Relaxed structures from a DFT study of interstitial N in PbSe (Fm-3m)

They can include metastable forms and reference structures, such as a clean host or a free molecule. Learned potentials proposed many of the starting structures, and made any amorphous part.

A periodic cell (NPb27Se27, charge +3), relaxed in DD-RSH-CAM:
55
Lattice="9.2109 0 -9.2109 0 9.2109 -9.2109 9.2109 9.2109 0" pbc="T T T"
N 12.735 11.615 -15.845
Se 9.263 9.321 -15.421
Se 15.246 15.296 -15.372
Pb 9.245 6.174 -15.33
Pb 6.216 9.166 -15.314
Se 11.756 12.646 -14.85
Se 9.241 6.102 -12.368
Se 12.277 9.373 -12.41
Se 9.246 12.304 -12.396
Se 6.118 9.226 -12.318
Pb 9.263 9.237 -12.287
Se 15.335 12.275 -12.277
Pb 9.281 15.38 -12.252
Se 12.285 15.403 -12.321
Pb 6.232 6.166 -12.226
Pb 12.35 6.176 -12.178
Pb 3.126 9.213 -12.206
Pb 6.2 12.29 -12.231
Pb 12.413 12.268 -11.99
Se 9.158 3.051 -9.253
Se 9.188 9.221 -9.269
Se 9.175 15.32 -9.261
Pb 6.163 3.061 -9.205
Se 6.077 6.103 -9.234
Se 12.235 6.079 -9.155
Pb 3.1 6.155 -9.18
Pb 9.247 6.154 -9.19
Pb 12.291 9.146 -9.22
Se 3.028 9.179 -9.25
Pb 6.209 9.156 -9.209
Se 15.281 9.213 -9.215
Se 6.08 12.244 -9.21
Pb 9.176 12.274 -9.228
Pb 6.181 15.34 -9.171
Pb 9.205 18.379 -9.241
Pb 3.128 12.174 -9.084
Se 12.204 12.254 -9.133
Pb 8.897 3.054 -6.235
Se 3.031 6.132 -6.159
Se 9.189 6.129 -6.199
Se 6.139 9.172 -6.17
Pb 3.169 9.255 -6.18
Se 12.286 9.32 -6.208
Pb 6.079 12.198 -6.161
Se 9.175 12.306 -6.181
Se 6.008 3.042 -6.118
Pb 3.002 3.152 -6.059
Pb 6.204 6.162 -6.099
Pb 12.349 6.41 -6.087
Pb 9.199 9.214 -6.143
Pb 0.054 3.079 -3.08
Se 3.054 3.134 -3.095
Se 6.121 6.124 -3.107
Se 9.211 9.254 -3.147
Pb 6.222 9.183 -3.009

A periodic cell (NPb27Se27, charge -2, net moment 1 μB), relaxed in DD-RSH-CAM with forces of up to 0.16 eV/Å left:
55
Lattice="9.2109 0 -9.2109 0 9.2109 -9.2109 9.2109 9.2109 0" pbc="T T T"
Se 15.55 15.582 -15.567
Se 12.132 12.099 -15.499
Se 9.237 9.207 -15.354
Pb 15.193 12.492 -15.184
Pb 12.526 15.191 -15.107
N 13.839 13.724 -13.795
Pb 15.137 15.2 -12.498
Pb 12.448 12.492 -12.442
Se 9.159 6.139 -12.293
Se 6.104 9.158 -12.319
Pb 9.203 9.213 -12.286
Se 12.259 9.226 -12.267
Pb 6.165 12.232 -12.256
Se 9.15 12.263 -12.289
Pb 12.233 6.176 -12.221
Se 15.497 12.092 -12.14
Se 12.066 15.583 -12.083
Se 6.131 6.14 -9.264
Se 6.134 12.262 -9.273
Se 9.208 3.047 -9.216
Pb 6.139 3.078 -9.167
Pb 9.218 6.135 -9.205
Se 12.277 6.145 -9.159
Se 3.069 9.21 -9.185
Pb 6.137 9.214 -9.219
Se 9.209 9.194 -9.215
Pb 12.288 9.21 -9.203
Se 15.345 9.208 -9.241
Pb 9.213 12.278 -9.21
Se 12.28 12.266 -9.153
Se 9.205 15.337 -9.218
Pb 9.21 18.407 -9.212
Pb 3.081 6.132 -9.139
Pb 6.152 0.082 -6.153
Se 6.158 3.118 -6.168
Pb 6.201 6.177 -6.19
Se 6.155 9.225 -6.164
Pb 12.257 12.228 -6.166
Pb 9.174 3.075 -6.138
Pb 0.071 6.13 -6.133
Se 3.115 6.105 -6.096
Se 9.264 6.142 -6.144
Se 12.313 9.149 -6.109
Pb 3.098 9.155 -6.114
Pb 9.219 9.21 -6.135
Se 9.269 12.265 -6.142
Pb 3.063 0.085 -3.056
Pb 0.047 3.077 -3.072
Se 3.046 3.12 -3.051
Se 6.083 6.104 -3.128
Pb 9.138 6.132 -3.074
Pb 6.113 9.146 -3.097
Se 9.182 9.207 -3.078
Pb 6.137 6.135 -0.073
Pb 3.075 3.076 -0.037

A periodic cell (NPb27Se27, charge +1), relaxed in DD-RSH-CAM with forces of up to 0.22 eV/Å left:
55
Lattice="9.2109 0 -9.2109 0 9.2109 -9.2109 9.2109 9.2109 0" pbc="T T T"
N 12.82 11.566 -15.97
Se 9.283 9.281 -15.403
Se 15.254 15.342 -15.374
Pb 9.208 6.167 -15.337
Pb 6.228 9.209 -15.312
Se 11.903 12.726 -14.93
Se 12.279 9.331 -12.401
Se 9.184 6.166 -12.325
Se 6.119 9.21 -12.314
Pb 9.262 9.245 -12.282
Pb 6.163 12.282 -12.276
Se 9.16 12.305 -12.282
Se 15.301 12.259 -12.289
Pb 9.24 15.355 -12.271
Se 12.239 15.405 -12.3
Pb 6.184 6.113 -12.249
Pb 12.319 6.17 -12.19
Pb 3.118 9.226 -12.223
Pb 12.336 12.314 -12.026
Se 3.062 9.145 -9.263
Se 9.219 9.201 -9.253
Se 6.163 12.234 -9.262
Se 9.217 3.044 -9.198
Pb 3.096 6.119 -9.181
Se 6.108 6.099 -9.236
Pb 9.244 6.114 -9.184
Pb 6.226 9.149 -9.226
Pb 12.306 9.174 -9.225
Se 15.322 9.181 -9.218
Pb 15.372 12.248 -9.212
Pb 9.193 12.272 -9.218
Pb 6.187 15.315 -9.188
Se 9.193 15.331 -9.236
Pb 9.225 18.404 -9.228
Se 12.259 6.096 -9.145
Pb 3.133 12.139 -9.105
Se 12.274 12.267 -9.062
Pb 8.988 3.109 -6.169
Se 9.15 6.18 -6.171
Se 6.158 9.149 -6.172
Pb 3.167 9.295 -6.202
Se 12.288 9.333 -6.194
Pb 5.982 12.142 -6.233
Se 5.992 3.067 -6.146
Pb 2.999 3.168 -6.051
Pb 6.171 6.121 -6.099
Se 2.995 6.174 -6.132
Pb 12.368 6.399 -6.127
Pb 9.204 9.24 -6.138
Se 9.16 12.299 -6.143
Pb 0.012 3.1 -3.086
Se 6.087 6.134 -3.086
Se 9.202 9.245 -3.12
Se 3.023 3.103 -3.049
Pb 6.205 9.203 -3.024
